Ga2YN3 (Immm) by GGA-PBE (remark: without LO-TO splitting) => highest zone-center phonon 576 cm⁻¹
NaLuTi2O6 (Amm2), at p = 7.5 GPa by WC => hole mass (harmonic mean over directions) 1.335 m_e
α-manganese telluride, -2% isotropic strain within the (0001) plane by LDA => volume 21.0 Å³ per atom; vs experiment: unstrained MnTe (P63/mmc): volume 25.25 Å³/atom (diffraction)
BaCaMg4P4 (P2/m), (100) in-plane biaxial strain of +3%, no out-of-plane cell relaxation by HSE06@PBE => calculated band gap 1.95 eV
rutile nickel fluoride, -1.6% isotropic strain within the (001) plane by HSE => calculated band gap 6.01 eV; vs experiment: unstrained NiF2 (P42/mnm): band gap 9.0 eV
antimony selenide, freestanding sheet by GGA-PBE => ionization energy 5.50 eV
SrAg4PbO4 (C2), +3% isotropic strain within the (010) plane by GGA-PBE => volume 19.3 Å³ per atom
zinc blende tantalum carbide, +4.5% shear deformation between [001] and [110] by GGA-PBE => density of states within about 0.2 eV of the Fermi level 0.373 states/eV per atom, mean Fermi velocity 6.726 10⁵ m/s, energy relative to the unstrained cell 7.725 meV/atom, shear stress 3.819 GPa
Co3SeSn2Te (R3m) by RPBE => density of states within about 0.2 eV of the Fermi level 0.597 states/eV per atom, spin polarisation near the Fermi level 22.87 %, largest spin moment on one atom 0.252 μB
GeSi3O8 (P3), (0001) in-plane biaxial strain of +2.4%, no out-of-plane cell relaxation by WC => calculated band gap 4.68 eV
Cd4MnTe5 (Imm2) by GGA-PBE => formation energy -0.39 eV per atom
In4NPAs2 (Cm) by GGA-PBE => lattice constant a 13.67 Å, lattice constant b 4.128 Å, lattice constant c 7.175 Å, density 5.458 g/cm³, mean distance to the nearest neighbour 2.410 Å, β of the conventional cell 100.5 °
TiPt3Se8 (C2/m), +1.2% isotropic strain within the (100) plane by rev-vdW-DF2 => volume 21.4 Å³ per atom
InGaN2 (P3m1) by LDA => electron effective mass 0.05 electron masses
HfWO5 (Pm) by GGA-PBE => formation energy -2.60 eV per atom
Mo2TeSe (P3m1) by rev-vdW-DF2 => density of states within about 0.4 eV of the Fermi level 0.690 states/eV per atom
TiMoCo2Si2 (Pmc21), at 4 GPa by GGA-PBEsol => lattice constant a 3.577 Å, lattice constant b 6.842 Å, lattice constant c 6.001 Å, density 7.188 g/cm³, mean distance to the nearest neighbour 2.338 Å, shortest distance from Mo to its first shell of neighbours 2.520 Å
InAlN2 (Pmn21), at p = 6 GPa by revPBE => calculated smallest direct gap 1.148 eV; vs experiment: Al0.5In0.5N (alloy, wurtzite, P63mc): optical gap 2.56 eV (film, sputtered on sapphire, degenerate n-type 10^20-10^21 cm-3, Burstein-Moss shifted)
HfTaMoC3 (C2/c), [010] axis strained uniaxially by +1% by GGA-PBE => density of states within about 0.4 eV of the Fermi level 0.402 states/eV per atom, energy relative to the unstrained cell 1.584 meV/atom, uniaxial stress, positive in tension 4.308 GPa
GaAlN2 (Pmn21), -1.5% isotropic strain within the (100) plane by GLLB-SC => hole mass (harmonic mean over directions) 0.695 m_e
RuVIr2Si8 (P2/m), at p = 2.5 GPa by optB88-vdW => calculated band gap 0.00 eV
Bi4CrAl7O18 (P2) by PBE+U => largest spin moment on one atom 2.920 μB
PbAl2ZrO6 (P4/mmm) by LDA => calculated smallest direct gap 2.616 eV
Sr2CaMn2O7 (Cmcm) by PBE+U => lattice constant a 20.08 Å, lattice constant b 5.430 Å, lattice constant c 5.392 Å
Ba3TaTi2O9 (P4/mmm) by r²SCAN (remark: doubtful: it includes the strain energy of another functional's geometry) => formation energy -3.35 eV per atom
SiSn (F-43m) by GGA-PBEsol => Poisson's ratio (Hill average) 0.241, Vickers hardness (empirical estimate) 5.822 GPa, longitudinal speed of sound in a polycrystal 5.003 km/s, transverse speed of sound in a polycrystal 2.921 km/s, elastic Debye temperature 321.6 K
BaZnOSe (Pm), +3% biaxial strain in the (001) plane, other dimensions held by HSE03 => calculated smallest direct gap 1.871 eV
Tl3Al (P-6m2), at 1 GPa by PET-MAD-S 1.6 (machine-learned potential) => volume 26.5 Å³ per atom
SnSSe (P2/m), +3% [001] uniaxial strain, lateral dimensions fixed by B3PW91 => calculated band gap 1.68 eV; vs experiment: SnSSe (alloy, P-3m1): band gap 1.59 eV (nanostructure, diffuse reflectance)
Mn2Ta2O7 (Fd-3m) by MACE-MPA-0 (machine-learned potential) (remark: not the ground state) => volume 12.7 Å³ per atom
Pd9In2Sn (P-3m1) by RPBE (remark: doubtful: it includes the strain energy of another functional's geometry) => formation energy -0.41 eV per atom
HfVSe4 (Pc), -0.75% isotropic strain within the (001) plane by SevenNet-l3i5 (machine-learned potential) => volume 22.1 Å³ per atom